{"compound": "AgPt3Au4Al8", "space_group": "P1, No. 1", "method": "DFT-PBEsol", "remark": "doubtful: it relaxed to a cell whose proportions differ from the given one's by over 8%", "V/N [Å^3/atom]": 16.4}
{"compound": "Y2Pd2In", "space_group": "P4/mbm, No. 127", "method": "DFT-PBEsol", "V/N [Å^3/atom]": 21.3}
{"compound": "In4TeS3", "space_group": "Fmm2", "method": "DFT (LDA)", "V/N [Å^3/atom]": 24.9}
{"compound": "Cs2Rb2K4PdPt3Te8", "space_group": "P1", "method": "MACE-MPA-0 (machine-learned potential)", "V/N [Å^3/atom]": 36.3}
{"compound": "SbH4I", "space_group": "P4/nmm, No. 129", "method": "vdW-DF3-opt2", "V/N [Å^3/atom]": 16.9}
{"compound": "KNO2", "space_group": "P21/c", "method": "MACE-MPA-0 (machine-learned potential)", "V/N [Å^3/atom]": 19.3, "experiment": "KNO2 (Cm): volume 18.41 Å³/atom (diffraction)"}
{"compound": "MgLa2RhO6", "space_group": "P21/c, No. 14", "method": "DFT (r2SCAN)", "V/N [Å^3/atom]": 12.3, "experiment": "volume 12.37 Å³/atom (diffraction)"}
{"compound": "Cd4SeS3", "space_group": "P-43m", "method": "DFT (r2SCAN)", "V/N [Å^3/atom]": 26.3}
{"compound": "Pb5MgTe3Se3", "space_group": "P4/mmm, No. 123", "method": "DFT-PBEsol", "V/N [Å^3/atom]": 30.0}
{"compound": "Mg4RhNi", "space_group": "I422, No. 97", "method": "r2SCAN+rVV10", "V/N [Å^3/atom]": 17.4}
{"compound": "Mg12S10TeSe", "space_group": "C2, No. 5", "method": "DFT (r2SCAN)", "V/N [Å^3/atom]": 23.8}
{"compound": "TaNi2Al5", "space_group": "I4/mmm, No. 139", "method": "PET-OMat-S (machine-learned potential)", "V/N [Å^3/atom]": 14.0}
{"compound": "Li4Si2TeSe4S", "space_group": "Cm", "method": "hybrid DFT (HSE06)", "V/N [Å^3/atom]": 23.4}
{"compound": "Zr3RuFe2", "space_group": "P4/mmm, No. 123", "method": "PET-OMat-S (machine-learned potential)", "V/N [Å^3/atom]": 16.5}
{"compound": "barium yttrium oxide (BaY2O4)", "space_group": "Fd-3m, No. 227", "method": "DFT (r2SCAN)", "V/N [Å^3/atom]": 17.6}
{"compound": "Ga4SeS3Te2", "space_group": "Cm", "method": "DFT-PBEsol", "V/N [Å^3/atom]": 25.9}
{"compound": "ordered In0.8Ga0.2P0.2As0.8", "space_group": "Cm, No. 8", "method": "DFT-PBEsol", "V/N [Å^3/atom]": 26.4}
{"compound": "Sc4CoPd2Zn", "space_group": "R-3m, No. 166", "method": "PET-OMat-S (machine-learned potential)", "V/N [Å^3/atom]": 17.7}
{"compound": "NbNi3", "space_group": "Pmmn, No. 59", "method": "DFT-PBEsol", "V/N [Å^3/atom]": 11.9, "experiment": "volume 12.32 Å³/atom (diffraction)"}
{"compound": "IrCo3Ni", "space_group": "Cm, No. 8", "method": "hybrid DFT (HSE06)", "V/N [Å^3/atom]": 12.6}
{"compound": "LiCrGe2O6", "space_group": "C2/c, No. 15", "method": "DFT (r2SCAN)", "V/N [Å^3/atom]": 11.1, "experiment": "LiCrGe2O6 (P21/c): volume 10.79 Å³/atom (295 K, diffraction)"}
{"compound": "HfZr3N", "space_group": "Pm-3m, No. 221", "method": "DFT (r2SCAN)", "V/N [Å^3/atom]": 18.8}
{"compound": "Pd2NiIn3", "space_group": "P4/mmm, No. 123", "method": "MACE-MPA-0 (machine-learned potential)", "V/N [Å^3/atom]": 17.1}
{"compound": "CaRu2S4O2", "space_group": "C2, No. 5", "method": "DFT-PBEsol", "V/N [Å^3/atom]": 16.2}